Simulation summary

DFT (PBEsol) predicts that a (10-10)-oriented surface of AgCo [P6₃/mmc, hexagonal] (t_film = 4.6 Å) has a surface energy of 1.20 J/m^2.

PW91 gives a neutral Ge interstitial in GeSi11 [P3m1] (48-atom cell, Si-rich) (remark: doubtful: it includes the strain energy of another functional's geometry) an E_form of 2.68 eV.

r2SCAN meta-GGA gives the Ge_In defect (next to 2 As and 2 P) in In₃PAs₂ [Imm2, orthorhombic] (Ge doping level: 16.7%) a cell length a of 4.291 Å, a b lattice parameter of 12.74 Å, a c of 5.954 Å, a mean distance between the dopant and its 4 nearest neighbours of 2.490 Å and a change in cell volume per atom of -1.448 %.

DFT (PBE) gives CrSiTe₃ (chromium silicon tritelluride) [R-3, rhombohedral] a largest atomic spin magnetic moment of 2.822 μ_B. Experimentally, it has an ordered moment of 2.86 μB (layered rhombohedral, single crystal, for Cr, 2 K, dc magnetization).

DFT (PBEsol) gives the (100) surface of NiZnAl4 [I422] (6.0 Å film) a surface energy of 1.24 J/m^2.

MS2 predicts that a (10-10)-oriented surface of wurtzite cadmium(II) telluride (t_film = 15.8 Å) has a conduction band minimum below the vacuum level of 4.00 eV. As measured, CdTe (zinc blende, F-43m) has an electron affinity of 4.28 eV (300 K).

PBE+D3(BJ) predicts that the (010) surface of InGa2AlP4 [Cm] (7.9 Å film) (remark: doubtful: it includes the strain energy of another functional's geometry) has a surface energy of 0.95 J/m^2.

revPBE gives the Va_W⁰ defect (next to 6 S) in a sheet of W₃S₅Te (supercell size: 27 atoms) (remark: doubtful) a work function of 4.60 eV.

DFT (PBEsol) predicts that a (010)-oriented surface of MnP-type SnPd (t_film = 5.9 Å) has a surface energy of 1.21 J/m^2.

r2SCAN+rVV10 predicts that a neutral Ba vacancy in BaScO2I [Cmcm] (30-atom cell, from the pure elements) (remark: doubtful: it includes the strain energy of another functional's geometry) has an E_form of 9.81 eV.

DFT (PBE) predicts that a (11-20)-oriented surface of ZrHfCN [R3m, rhombohedral] (t_film = 8.1 Å) (remark: doubtful: it includes the strain energy of another functional's geometry) has a surface energy of 3.09 J/m^2.

DFT (PBEsol) predicts that the Wᵢ⁰ defect in vacancy-ordered double perovskite WRb₂Cl₆ (supercell size: 36 atoms) (remark: doubtful: the average over energy may be far from the value at the Fermi level itself, and can even change the other way) has a DOS near EF (about ±0.4 eV) of 0.705 states/eV per atom.

DFT (PBE) gives a (001)-oriented surface of AlTaO₄ (aluminum orthotantalate) [C2/m, monoclinic] (t_film = 12.3 Å) a conduction band minimum below the vacuum level of 2.90 eV.

revPBE predicts that a (001)-oriented surface of galena (lead monosulfide) [Fm-3m, cubic] (t_film = 8.8 Å) has a conduction band minimum below the vacuum level of 3.28 eV. Experiment gives PbS (Fm-3m) an electron affinity of 4.6 eV (300 K).

r2SCAN meta-GGA predicts that a (100)-oriented surface of anatase hafnium(IV) oxide (t_film = 6.0 Å) has an ionization potential (IP) of 6.71 eV.

WC predicts that a (001)-oriented surface of rutile vanadium(IV) oxide [P4₂/mnm, tetragonal] (t_film = 5.4 Å) has a DOS near EF (about ±0.2 eV) of 0.699 states/eV per atom.

PBE+D3(BJ) gives the Va_S⁰ defect (site 2 of 3) in MoW₃S₃Se₅ [P3m1, trigonal] (pure-element reservoirs, 36-atom supercell) an E_form of 3.67 eV.

DFT (PBE) predicts that the (110) surface of Co [Fm-3m] (15.0 Å film) has a DOS at EF of 1.157 states/eV per atom, a spin polarization near the Fermi level of -74.71 % and a largest atomic spin magnetic moment of 1.891 μ_B.

DFT (PBEsol) predicts that a (10-10)-oriented surface of delta-SnAu [P6₃/mmc, hexagonal] (t_film = 11.3 Å) has a work function of 4.38 eV.

DFT-LDA predicts that a (010)-oriented surface of TaTiSi₄ [P2₁/m, monoclinic] (t_film = 5.3 Å) has a DOS near EF (about ±0.2 eV) of 0.484 states/eV per atom.

PBE+D3(BJ) gives the Siᵢ⁰ defect in GeSi₅N₈ [Pm, monoclinic] (pure-element reservoirs, 28-atom supercell) (remark: doubtful: it includes the strain energy of another functional's geometry) an E_form of 4.72 eV.

DFT (PBE) gives the Va_In⁰ defect (next to 4 Sb) in Al₃In₃P₂Sb₄ [P3m1, trigonal] (pure-element reservoirs, 36-atom supercell) (remark: doubtful) an E_form of 1.25 eV.

r2SCAN meta-GGA predicts that a neutral Si vacancy (site 2 of 7) in W3MoGeSi7 [Pm] (24-atom cell) has a DOS near EF (about ±0.4 eV) of 0.353 states/eV per atom.

DFT (PBEsol) predicts that the N_O defect (site 1 of 2) in Al₃ScO₆ [R3, rhombohedral] (on 1 of 24 sublattice sites) has a total spin moment per cell of 1 μ_B and a largest atomic spin magnetic moment of 0.547 μ_B.

r2SCAN meta-GGA predicts that a (0001)-oriented surface of omega-phase zirconium (t_film = 5.2 Å) has a work function of 3.74 eV. In experiments on Zr (phase not stated), the work function is 4.1 eV (polycrystal, Richardson value with fitted prefactor, thermionic emission).

DFT-LDA gives a (11-20)-oriented surface of ZnMgO₂ [P3m1, trigonal] (t_film = 4.9 Å) a computed energy band gap of 2.03 eV. Measurements on Mg0.5Zn0.5O (alloy) find a band gap of 4.5 eV (film).

DFT (PBEsol) gives the (110) surface of chalcopyrite CuInSe2 [I-42d] (4.2 Å film) a computed energy band gap of 1.21 eV. When bulk CuInSe2 (chalcopyrite, I-42d) is measured, the band gap is 0.99 eV.

DFT (PBEsol) predicts that Cd₂ZnMg₃Te₆ [P31m, trigonal] has a hole eff. mass (directional harmonic avg.) of 0.281 m₀, a modulus of rigidity (Hill average) of 13.31 GPa, a Hill Young's modulus EH of 35.91 GPa, a highest zone-center phonon frequency of the computed cell of 252.6 cm⁻¹, an excess enthalpy over a mechanical mixture of P3m1 MgZnTe₂ and P3m1 MgCdTe₂ of -3.396 meV per atom and a VRH Poisson's ratio of 0.349.

PBEsol+D3 gives Zn₂GeSiN₄ [Pc, monoclinic] a hole eff. mass (directional harmonic avg.) of 0.668 m₀.

PBE+D3(BJ) gives Mo₂TiWTe₈ [Pm, monoclinic] a formation enthalpy of -0.28 eV per atom.

DFT (PBEsol) gives Sc5AlN6 [P31m] a hole eff. mass (directional harmonic avg.) of 0.359 m₀.

DFT (PBE) gives a (111)-oriented surface of NaTl-type CdLi (t_film = 11.6 Å) an average nearest-neighbor distance ⟨dNN⟩ of 2.839 Å, a film thickness t from the outermost nuclear positions of 10.35 Å and a min. internuclear distance of 2.775 Å.